Simulation summary

α-arsenic, (0001) plane strained biaxially by -1.2%
functional: r2SCAN+D3(BJ)
strain component in the direction normal to (0001): 2.886 %

tetragonal BaPbO₂ in P4/mmm, #123
functional: r²SCAN
Debye temperature ΘD from the average sound velocity: 275.0 K

tetragonal TiAu₂Zn in P4/mmm, #123
functional: r²SCAN
average volume per atom: 16 A^3/atom

tetragonal Pb₂LiCuS₂F₂ in P4̄m2, #115, (001) plane strained biaxially by -2.4%
functional: PBE0-1/3
calculated minimum direct energy gap: 3.542 eV

rhombohedral CoIrGeSi₃ in R3m, #160
functional: r²SCAN
mass density: 7.851 g cm⁻³
⟨dNN⟩: 2.319 Å
lattice parameter a: 3.796 Å
unit-cell parameter c: 20.75 Å
mean distance d_avg of the 8 nearest atoms from the Ir site: 2.535 Å

Co7Pd in P-6m2
functional: MACE-MPA-0 (machine-learned potential)
c44: 70.52 GPa
Poisson's ratio (Hill): 0.302
speed of sound (longitudinal, polycrystalline): 5.745 km s⁻¹
shear sound speed (polycrystalline): 3.061 km s⁻¹
Debye temperature ΘD from the average sound velocity: 450.5 K

tetragonal Ti₂Nb₂WRu₃ in I4mm, #107
functional: GGA-PBEsol
formation enthalpy: -0.4 eV per atom

monoclinic C₁₃H₁₁Br₂N₂Sb in Cm, #8, at p = 4 GPa
functional: BEEF-vdW
average volume per atom: 11 A^3/atom
experimental value: C13H11Br2N2Sb (Cm) at ambient pressure: volume 12.23 Å³/atom (120 K, diffraction)

rhombohedral Li₄BaAs₂ in R3̄m, #166
functional: SevenNet-l3i5 (machine-learned potential)
lowest Γ-point phonon frequency excluding acoustic modes (imaginary reported as negative): 71.42 cm-1

cubic KYHfTiO₆ in F4̄3m, #216
functional: MS1
calculated minimum direct energy gap: 2.706 eV

tetragonal Mg₅Pd₄Pt in P4/mmm, #123, shear strain of +2.25% between the [100] and [001] directions
functional: GGA-PBEsol
remark: doubtful
average DOS within approximately ±0.2 eV of the Fermi level: 0.251 states/eV per atom

orthorhombic Ti₂V₄Pd₃ in Fmm2, #42, shear strain of +3% between the [010] and [001] directions
functional: HSE
calculated band gap: 0.0 eV

orthorhombic Ti₂BAs in Cmcm, #63
functional: HSE
average DOS within approximately ±0.2 eV of the Fermi level: 0.330 states/eV per atom

monoclinic K₂Cd₂STeSe in Cm, #8, (001) plane strained biaxially by -1.5%
functional: GGA-PBEsol
elastic strain energy: 1.709 meV/atom
average of the two in-plane principal stresses (tension taken as positive): -0.514 GPa

Cs2UI6 in P-3m1
functional: HSEsol
calculated band gap: 2.5 eV

hexagonal VSSe in P6₃mc, #186
functional: r2SCAN+rVV10
remark: not the ground state; doubtful
average DOS within approximately ±0.2 eV of the Fermi level: 0.810 states/eV per atom
isotropic shear modulus μ (Hill approximation): 29.73 GPa
Young's modulus (Voigt–Reuss–Hill average): 73.19 GPa
c11: 160.4 GPa
c12: 31.03 GPa
c13: 12.66 GPa

tetragonal HgSn₂Se₃ in I4/mmm, #139
functional: DFT-LDA
average DOS within approximately ±0.2 eV of the Fermi level: 0.306 states/eV per atom

orthorhombic CH₄N₂O in P2₁2₁2, #18, at p = 2 GPa
functional: TASK
remark: doubtful
average electron effective mass: 2.31 m₀

cubic tristrontium tungstate in Fm3̄m, #225, at p = 3 GPa
functional: r2SCAN+rVV10
calculated band gap: 3.1 eV

monoclinic MnSnS₄ in P2/m, #10, nonmagnetic calculation
functional: r2SCAN+rVV10
average DOS within approximately ±0.4 eV of the Fermi level: 0.972 states/eV per atom
total energy relative to the ferromagnetically initialized calculation: 1967 meV per Mn atom

AgZrBi2Te4 in P2/m, at 2 GPa
functional: MS1
remark: doubtful
average DOS within approximately ±0.2 eV of the Fermi level: 0.489 states/eV per atom

monoclinic Ca₂Ag₂ZrSe₄S in Cm, #8
functional: HSE
formation enthalpy: -1.4 eV per atom

MgIrF6 in R-3
functional: SevenNet-0 (machine-learned potential)
B0: 24 GPa

Ag2AuSbTe4 in I-42m
functional: r²SCAN
average DOS within approximately ±0.2 eV of the Fermi level: 0.273 states/eV per atom

monoclinic Ta₃SBr₇ in Cm, #8, uniaxial ε_[010] = +3%, ε⊥ = 0
functional: OFR2
calculated minimum direct energy gap: 0.876 eV

cubic AgRa₂ReO₆ in Fm3̄m, #225
functional: MS-PBEl
formation enthalpy: -1.8 eV per atom

BaNi3 in R-3m, -1.5% biaxial strain in the (0001) plane
functional: MACE-MPA-0 (machine-learned potential)
average volume per atom: 20 A^3/atom

CoIn2 in Fddd, +1.5% uniaxial strain along [001], other dimensions held
functional: HSE
calculated band gap: 0.0 eV

Sc2InGa2N5 in P-1, P-1 order with 44% unlike pairs
functional: PET-OMAD-S (machine-learned potential)
formation enthalpy: -0.8 eV per atom

Hg2GeTe4 in I-42m
functional: HSE
E_onset (α = 10 μm⁻¹): 1.966 eV
589 nm reflectivity: 35.33 %
optical constant n at 589 nm: 3.785
Im(ñ) at 589 nm: 0.719
optical constant n at 193 nm: 1.623
Im(ñ) at 193 nm: 1.824

orthorhombic CH₄N₂Se in Pmc2₁, #26, shear strain of +5.4% between the [100] and [001] directions
functional: rVV10
calculated minimum direct energy gap: 2.604 eV

hexagonal URhIn in P6̄2m, #189, (0001) plane strained biaxially by +1.5%
functional: MS0
average DOS within approximately ±0.2 eV of the Fermi level: 1.440 states/eV per atom
spin polarization near EF: 44.24 %
maximum site-projected spin moment: 1.874 μ_B